Calculated properties

Calculations on V7Ru in I4/mmm (-3% uniaxial strain along [001]) with HSE06 yield a mean atomic volume of 12.9 Å³/atom.
Calculations on KOTl in C2/m with vdW-DF yield a mean atomic volume of 25.7 Å³/atom. Experiment gives it a volume of 23.41 Å³/atom (diffraction).
Calculations on O$_{4}$TiV in I$\bar{4}$m2 with PBEsol yield a mean atomic volume of 11.0 Å³/atom.
With PBEsol, we obtain for LaLuN$_{2}$ in P4/mmm a mean atomic volume of 15.8 Å³/atom.
With PBEsol, we obtain for chalcopyrite CuGaS2 in I-42d (+0.75% uniaxial strain along [100]) a mean atomic volume of 18.3 Å³/atom. Experiment gives unstrained CuGaS2 (I-42d) a volume of 18.75 Å³/atom (diffraction).
Calculations on CrB-type BNb (+0.75% biaxial strain in the (001) plane) with r²SCAN yield a mean atomic volume of 11.5 Å³/atom. Experiment gives unstrained BNb (Cmcm) a volume of 11.39 Å³/atom (diffraction).
With HSE06, we obtain for CrN$_{2}$ in P6$_{3}$/mmc a mean atomic volume of 7.6 Å³/atom.
Calculations on Ti6O in P-31c (+1% biaxial strain in the (0001) plane) with GFN1-xTB (tight binding) yield a mean atomic volume of 16.0 Å³/atom. Experimentally, unstrained Ti6O (P-31c) has a volume of 15.49 Å³/atom (diffraction).
Calculations on Cu$_{4}$La$_{4}$O$_{4}$SSe$_{3}$ in P4mm (+1.6% uniaxial strain along [110]) with PBEsol yield a mean atomic volume of 17.3 Å³/atom.
With PBEsol, we obtain for MgTaAu6 in P4/mmm a mean atomic volume of 17.2 Å³/atom.
With MACE-MPA-0 (machine-learned potential), we obtain for Rh4Pt6Ni2CuAu3 in P1 a mean atomic volume of 15.0 Å³/atom.
Calculations on C14H10N2 in P21/c with r2SCAN+D3(BJ)-ATM yield a mean atomic volume of 9.1 Å³/atom. When it is measured, the volume is 9.51 Å³/atom (296 K, diffraction).
With PBEsol, we obtain for zincblende GeSn a mean atomic volume of 28.6 Å³/atom.
With PET-OMAD-S+D3(BJ) (machine-learned potential), we obtain for Al$_{4}$SiSnTe$_{2}$ in I$\bar{4}$ (+1% biaxial strain in the (001) plane) a mean atomic volume of 27.3 Å³/atom.
With LDA, we obtain for B2 CoGa in Pm$\bar{3}$m (at 20 GPa) a mean atomic volume of 10.4 Å³/atom. In the lab, CoGa (Pm-3m) at ambient pressure shows a volume of 11.92 Å³/atom (diffraction).
With MACE-MPA-0 (machine-learned potential), we obtain for Fe$_{2}$InTi in P4/mmm a mean atomic volume of 14.4 Å³/atom.
With LAK, we obtain for CdMoTa$_{2}$ in P4/mmm a mean atomic volume of 18.9 Å³/atom.
Calculations on CaSnTeO6 in P312 (+2% uniaxial strain along [1-100]) with MACE-MPA-0 (machine-learned potential) yield a mean atomic volume of 14.1 Å³/atom.
Calculations on Pd7PbSb2 in Fmmm with LDA yield a mean atomic volume of 17.4 Å³/atom.
Calculations on BiScTa in I4/mmm with r²SCAN yield a mean atomic volume of 22.2 Å³/atom.
With HSE06, we obtain for Zr3Pd in Pm-3n a mean atomic volume of 20.4 Å³/atom.
Calculations on NaO$_{9}$Pb$_{3}$Ta$_{2}$ in P$\bar{3}$m1 with PBEsol yield a mean atomic volume of 13.7 Å³/atom.
Calculations on baddeleyite (O$_{2}$Zr) with PET-MAD-S 1.6 (machine-learned potential) yield a mean atomic volume of 11.8 Å³/atom. Experiment gives it a volume of 11.88 Å³/atom (diffraction).
With r2SCANh, we obtain for F$_{6}$MnNa$_{2}$ in P$\bar{3}$1m (spins alternating (10-10) planes) a mean atomic volume of 12.2 Å³/atom.
Calculations on MgPb$_{2}$S$_{4}$Sn in R$\bar{3}$m with LDA yield a mean atomic volume of 22.5 Å³/atom.
Calculations on Fe$_{7}$Pd$_{9}$ in I4/mmm (+1% biaxial strain in the (110) plane) with MEAM (force field) (remark: not the ground state; doubtful: it relaxed to a cell whose proportions differ from the given one's by over 8%) yield a mean atomic volume of 14.0 Å³/atom.
With PBEsol, we obtain for Co$_{3}$FeSc$_{4}$ in P4/mmm a mean atomic volume of 14.5 Å³/atom.
Calculations on Ba4SbTe2I in F222 with PBEsol (remark: doubtful: it relaxed to a cell whose proportions differ from the given one's by over 8%) yield a mean atomic volume of 42.2 Å³/atom.
Calculations on BiFeTe in P2$_{1}$/c with PBEsol yield a mean atomic volume of 21.0 Å³/atom.
Calculations on C6H10INPbS2 in P-1 with rVV10 yield a mean atomic volume of 12.4 Å³/atom.
With rev-vdW-DF2, we obtain for Mo$_{2}$Re$_{2}$S$_{7}$Se in P3m1 (at 2 GPa) a mean atomic volume of 17.3 Å³/atom.
Calculations on Au$_{2}$GaMg in P6$_{3}$/mmc (+1.5% biaxial strain in the (11-20) plane) with r²SCAN yield a mean atomic volume of 18.3 Å³/atom. Experiment gives unstrained Au2GaMg (P63/mmc) a volume of 17.91 Å³/atom (297 K, diffraction).